{"compound": "ordered K₀.₆Na₂.₄IF₂", "space_group": "#123", "method": "DFT-HSE06", "computed band-gap energy [eV]": 4.78}
{"compound": "AgBr9", "space_group": "C2", "method": "DFT-HSE06", "computed band-gap energy [eV]": 1.88}
{"compound": "GeBrF₃", "space_group": "#36", "method": "rev-vdW-DF2", "computed band-gap energy [eV]": 3.57}
{"compound": "Ra₂MgPoO₆", "space_group": "#225", "method": "DFT-HSE06", "computed band-gap energy [eV]": 1.79}
{"compound": "ordered Rb₀.₅NaLi₀.₅BeF₄", "space_group": "#164", "method": "GW (G₀W₀@r²SCAN)", "computed band-gap energy [eV]": 12.39}
{"compound": "AlB2-type WB2", "space_group": "P6/mmm", "experiment": "WB2 (P63/mmc): band gap = 0 eV (metallic, no gap)", "method": "DFT-PBE", "computed band-gap energy [eV]": 0.00}
{"compound": "YCu3Ni4O12", "space_group": "Im-3", "method": "DFT-r2SCAN", "computed band-gap energy [eV]": 0.00}
{"compound": "BeGeF₄", "space_group": "#146", "method": "HSE06+D3", "computed band-gap energy [eV]": 6.70}
{"compound": "SrLu₂Al₂O₇", "space_group": "#63", "method": "r²SCANh", "computed band-gap energy [eV]": 6.34}
{"compound": "nickel oxide hydroxide (NiO(OH))", "space_group": "#8", "experiment": "NiO(OH) (phase not stated): optical gap = 1.75 eV (approximate, n-type, charged electrode material, optical absorption)", "method": "r²SCAN+rVV10", "computed band-gap energy [eV]": 0.00}
{"compound": "ordered Cs₀.₂₅Rb₀.₅K₀.₂₅S", "space_group": "#156", "method": "DFT-HSE06", "computed band-gap energy [eV]": 2.64}
{"compound": "RbYMg2Se4", "space_group": "R-3m", "method": "GW (G₀W₀@r²SCAN)", "computed band-gap energy [eV]": 3.89}
{"compound": "strontium hydride bromide (SrHBr)", "space_group": "#129", "method": "HSE06+D3", "computed band-gap energy [eV]": 4.68}
{"compound": "InGeTe₃", "space_group": "#148", "method": "DFT-HSE06", "computed band-gap energy [eV]": 1.14}
{"compound": "Cs₂MgBrCl₃", "space_group": "#62", "method": "HSEsol", "computed band-gap energy [eV]": 5.97}
{"compound": "Mn₂O₃(OH)", "space_group": "#31", "method": "r²SCAN+U", "computed band-gap energy [eV]": 0.00}